Computed values

r2SCAN run on Al3As4S16Sc (I-4) finished: orientationally averaged effective hole mass (harmonic average) = 1.695 m_e
r²SCAN+D4 run on As3CsK (Fmmm) finished: electron effective mass m* = 0.51 m_e
r2SCAN run on Hg2LaZn (Fm-3m) finished: average DOS within approximately ±0.4 eV of the Fermi level = 0.399 states/eV per atom
r²SCAN+D3(BJ) run on LaI3 (Cmcm) finished: calculated E_g^dir = 2.441 eV
HSE06+D3 run on HgPoSe2 (C2/m), free-standing 2D crystal, 4 layers finished: mean distance to the closest neighbouring atom = 2.589 Å, thickness d from the bottommost to the topmost atom = 14.31 Å, average layer spacing d_avg = 3.892 Å
optB86b-vdW run on α-N4Si3 finished: calculated maximum gap around the Fermi energy = 4.734 eV, calculated HOMO-LUMO energy gap ΔE_HL = 4.734 eV; vs lab value: optical gap = 5.6 eV (powder, diffuse reflectance edge)
r2SCAN run on Co2Fe (P4/mmm), V_Fe^× defect, 24-atom cell, Co-rich finished: ΔE_f = 1.95 eV
PET-OMat-S (machine-learned potential) run on ZrPt2S2Te4 (P3m1), I substituting for S (site 2 of 2), 1 in 8 (remark: doubtful: it includes the strain energy of another functional's geometry) finished: energy of substitution = 0.32 eV
PBEsol run on Cu2RuSc4Zn (R-3m), V_Ru^× defect, 32-atom cell finished: average DOS within approximately ±0.4 eV of the Fermi level = 0.775 states/eV per atom
mBEEF run on C4O4Pb (I4_1/amd), O_i^× defect, 36-atom cell, from the pure elements (remark: doubtful: it includes the strain energy of another functional's geometry) finished: ΔE_f = 2.45 eV
EAM (force field) run on CoNi2W (I4/mmm) (remark: without LO-TO splitting) finished: highest Γ-point phonon frequency = 295 cm^-1
r²SCAN-L run on PdSSe (P3m1), free-standing 2D crystal, 1 layer (remark: doubtful) finished: ionisation energy = 5.57 eV
r2SCAN run on PPdS (P2_13) (remark: doubtful: it includes the strain energy of another functional's geometry) finished: ΔE_f = -0.43 eV atom⁻¹
HSE06 run on BaMgS2 (Pmmn), (001) facet, 9.4 Å film finished: surface energy per unit area = 0.38 J m⁻²
HISS run on Mn2O8WZr (Cmmm), (100) facet, 9.7 Å film (remark: not the ground state) finished: electron affinity χ = 5.15 eV
HISS run on CuO4S (P2_1/m) (remark: not the ground state) finished: electron effective mass m* = 3.62 m_e